## delta-YH2
DFT-r2SCAN results
minimum optical phonon frequency ω_min at the Γ point (imaginary modes negative): 927.0 cm^-1

## cubic yttrium magnesium zinc sulfide Y4MgZnS8 [F-43m], [111] axis strained uniaxially by -0.75%
DFT-r2SCAN results
V/N: 24 A^3/atom

## orthorhombic ruthenium nickel silicide RuNiSi2 [Pmn21]
PET-OMat-S (machine-learned potential) results
incompressibility: 190 GPa

## orthorhombic tin molybdenum telluride SnMo3Te8 [Pmm2]
rVV10 results
remark: without LO-TO splitting
maximum zone-center phonon frequency (no LO-TO splitting): 260 cm^-1

## MgSnN2 [P3m1]
DFT (LDA) results
remark: doubtful
second-order elastic constant C44: 55.86 GPa
νH: 0.280
vL (polycrystal): 6.405 km/s
speed of sound (shear waves, polycrystal): 3.544 km/s
Debye temperature from elastic constants: 491.4 K

## SnTeO5 [Pnma]
DFT-PBE results
remark: without LO-TO splitting
maximum zone-center phonon frequency (no LO-TO splitting): 916 cm^-1

## orthorhombic barium strontium ruthenium oxide BaSrRu2O6 [Amm2]
MACE-MPA-0 (machine-learned potential) results
minimum optical phonon frequency ω_min at the Γ point (imaginary modes negative): 79.96 cm^-1

## monoclinic magnesium zinc tungsten oxide MgZnW2O8 [P2], +2.4% [001] uniaxial strain, lateral dimensions fixed
DFT-PBE results
hole effective mass (harmonic mean over directions): 2.221 m0

## trigonal hafnium zirconium niobium sulfide HfZrNbS6 [P3m1], under biaxial strain of +1.2% in the (0001) plane
PBE+D3(BJ) results
V/N: 21 A^3/atom

## Ni3Cu3Sn2 [Pmm2], +0.5% biaxial strain in the (001) plane
DFT-PBE results
V/N: 14 A^3/atom

## CdHg3S2Se2 [P3m1]
PET-OMAD-S (machine-learned potential) results
second-order elastic constant C44: 11.48 GPa

## Pd3As [I-4]
PBE+SOC results
density of states within about 0.4 eV of the Fermi energy: 0.442 states/eV per atom

## wurtzite CdS
DFT-PBEsol results
V/N: 25 A^3/atom
measured: volume 25.12 Å³/atom (diffraction)

## tetragonal potassium lanthanum hafnium oxide KLaHf2O6 [P4/mmm]
DFT-PBEsol results
ρ: 7.717 g/cm3
nearest-neighbor distance averaged over all atoms: 2.197 Å
length of lattice vector a: 4.064 Å
c lattice constant: 8.221 Å
mean distance d_avg of the 6 nearest atoms from the Hf site: 2.053 Å

## monoclinic palladium platinum cobalt oxide PdPtCo2O4 [P2/m], +2.25% biaxial (010) strain at constant perpendicular cell length
DFT-PBE results
nearest-neighbor distance averaged over all atoms: 1.965 Å
shortest Pd–neighbor distance in the first coordination shell: 2.072 Å
longest Pd–neighbour distance in the first coordination sphere: 2.072 Å

## trigonal SiGe [P3m1], under biaxial strain of +3% in the (0001) plane
DFT-PBEsol results
V/N: 22 A^3/atom

## tetragonal sodium manganese nickel oxide Na2MnNiO4 [I-4m2], -2.4% biaxial (100) strain at constant perpendicular cell length
DFT-PBEsol results
nearest-neighbor distance averaged over all atoms: 1.910 Å
shortest Ni–neighbor distance in the first coordination shell: 1.849 Å
longest Ni–neighbour distance in the first coordination sphere: 1.861 Å

## rock-salt VC [Fm-3m]
DFT-PBEsol results
remark: without LO-TO splitting
maximum zone-center phonon frequency (no LO-TO splitting): 575 cm^-1

## trigonal palladium nickel silicide PdNi3Si2 [P-3m1]
PET-OMat-S (machine-learned potential) results
remark: without LO-TO splitting
maximum zone-center phonon frequency (no LO-TO splitting): 383 cm^-1

## orthorhombic lead zirconium oxide PbZrO3 [Amm2], -2.4% [100] uniaxial strain, lateral dimensions fixed
DFT-PBE results
theoretical bandgap energy: 2.7 eV

## orthorhombic SnGe2O6 [C222], pressurized to 5 GPa
DFT-PBE results
theoretical bandgap energy: 2.6 eV

## monoclinic bismuth aluminum oxide BiAlO3 [C2/m]
DFT-PBE results
hole effective mass (harmonic mean over directions): 0.828 m0

## HgSbTe2 [P-6m2]
SevenNet-0 (machine-learned potential) results
isotropic shear modulus μ (Hill approximation): 5.11 GPa
isotropic Young's modulus in the Voigt–Reuss–Hill (VRH) scheme: 14.53 GPa
νH: 0.423

## tetragonal barium titanium silver antimonide BaTiAg2Sb4 [P4mm]
DFT (LDA) results
V/N: 24 A^3/atom